Simulation summary

With BLYP, we obtain for LaCu3B in Pm-3m, No. 221 a density of states within about 0.2 eV of the Fermi level of 0.574 states/eV per atom.

With r2SCAN meta-GGA, we obtain for stannite-type copper cadmium tin selenide ((100) plane strained biaxially by -3.6%) a volume of 24 Å³/atom. In the lab, unstrained Cu2CdSnSe4 (I-42m) shows a volume of 24.26 Å³/atom (diffraction).